First-principles data

Formula & Space group & Case & Functional & Remark & Result & observed \\
\hline
Li$_2$NaTaS$_4$ & P-42m & (001) plane strained biaxially by +1.5% & PBEsol & - & calculated bandgap energy 3.1 eV & - \\
Ag$_2$InGaS$_4$ & I-4 & - & HSE06 & - & ΔH$_f$ -0.6 eV atom⁻¹ & - \\
ZnAlB$_4$ & Immm & - & r2SCAN+D3(BJ) & doubtful: it includes the strain energy of another functional's geometry & ΔH$_f$ 0.1 eV atom⁻¹ & - \\
HfPtZn$_4$ & P6/mmm & - & MACE-MPA-0 (machine-learned potential) & without LO-TO splitting & top zone-centre optical mode 218 cm^-1 & - \\
HfZr$_3$Sb$_2$ & P1 & - & HSE06 & - & ΔH$_f$ -0.7 eV atom⁻¹ & - \\
Bi$_2$TeS$_3$ & P1 & - & PBEsol & doubtful & directional harmonic mean hole mass ⟨1/m$_h$*⟩⁻¹ 0.341 m_0 & - \\
RbAlSbH & P3m1 & - & r2SCAN & - & lowest optical phonon frequency at Γ (imaginary shown as negative) 74.53 cm^-1; average high-frequency dielectric constant 6.283; long-wavelength refractive index n$_∞$ averaged over polarisation directions 2.507; birefringence n$_∥$ − n$_⊥$ relative to the optic axis -0.647 & - \\
Mn$_2$Co$_4$In$_5$Ga & I4/mmm & - & r2SCAN & doubtful & ΔH$_f$ 0.1 eV atom⁻¹ & - \\
NbTa$_2$W$_3$ & Cmm2 & - & r2SCAN+SOC & - & density of states within about 0.2 eV of the Fermi energy 0.745 states/eV per atom & - \\
CuAu-ordered GaAlAs2 & P-4m2 & - & r2SCAN & - & ΔE relative to R3m 1.40 meV atom⁻¹ & - \\
Ge$_3$Si & P3m1 & - & HSEsol & - & calculated bandgap energy 0.6 eV & - \\
KAg2PTe4 & I-42m & - & PBEsol & - & ΔH$_f$ -0.1 eV atom⁻¹ & - \\
Ga$_4$C$_3$ & R-3m & (0001) in-plane biaxial strain of +1.6%, no out-of-plane cell relaxation & r2SCAN & - & strain energy E$_s$ 8.339 meV atom⁻¹; average in-plane normal stress (+ tensile, − compressive) 6.514 GPa & - \\
CdZn3Te2Se2 & Pmm2 & - & r2SCAN & - & m$_e$* 0.11 m_0 & - \\
PtIr$_2$Cu$_3$ & P-6m2 & (0001) plane strained biaxially by +0.75% & HSE06 & without LO-TO splitting & top zone-centre optical mode 228 cm^-1 & - \\
Ti$_2$WAl$_5$ & Pmm2 & - & WC & - & density of states within about 0.2 eV of the Fermi energy 0.577 states/eV per atom & - \\
CsRbLi2Mg2O4 & Cm & - & AM05 & doubtful: it includes the strain energy of another functional's geometry & enthalpy of mixing ΔH$_{mix}$ from the C2/m end members CsLiMgO$_2$ and RbLiMgO$_2$ 3.286 meV atom⁻¹ & - \\
Be$_3$Hg$_2$ZnTe$_6$ & P3m1 & - & r2SCAN & - & calculated minimum direct band gap 0.637 eV & - \\
Sc$_2$MnCo$_2$Sn & P-3m1 & - & PBEsol+DMFT & - & maximum long-time d-shell magnetic moment in the paramagnetic phase 3.040 μB; maximum equal-time d-shell moment 3.284 μB & - \\
silica (SiO$_2$) & Ibam & (010) plane strained biaxially by -1.2% & PBEsol & without LO-TO splitting & top zone-centre optical mode 1204 cm^-1 & unstrained SiO2 (rutile (stishovite), P42/mnm): highest zone-centre phonon 967 cm⁻¹ (Raman scattering) \\
calcium trisulfide (CaS$_3$) & Aea2 & (001) plane strained biaxially by -0.75% & r2SCAN+D3(BJ)-ATM & doubtful & average high-frequency dielectric constant 5.681; long-wavelength refractive index n$_∞$ averaged over polarisation directions 2.384 & - \\
NbRuRhAl & P4mm & - & WC & doubtful: it includes the strain energy of another functional's geometry & ΔH$_f$ -0.6 eV atom⁻¹ & - \\
HfZr$_3$C$_4$ & Pm-3m & - & vdW-DF-cx & doubtful: it includes the strain energy of another functional's geometry & enthalpy of mixing ΔH$_{mix}$ from the Fm-3m end members ZrC and HfC 2.312 meV atom⁻¹ & - \\
NaBeAs & P6$_3$/mmc & - & r2SCAN & doubtful: two programs disagree under PBEsol & κ$_l$,avg (300 K) 12.23 W m-1 K-1; basal-plane (⊥ c) lattice thermal conductivity at T = 300 K 16.77 W m-1 K-1; κ$_L$,c(300 K) 3.145 W m-1 K-1; κ$_l$,avg (300 K, no isotope scattering) 12.23 W m-1 K-1 & - \\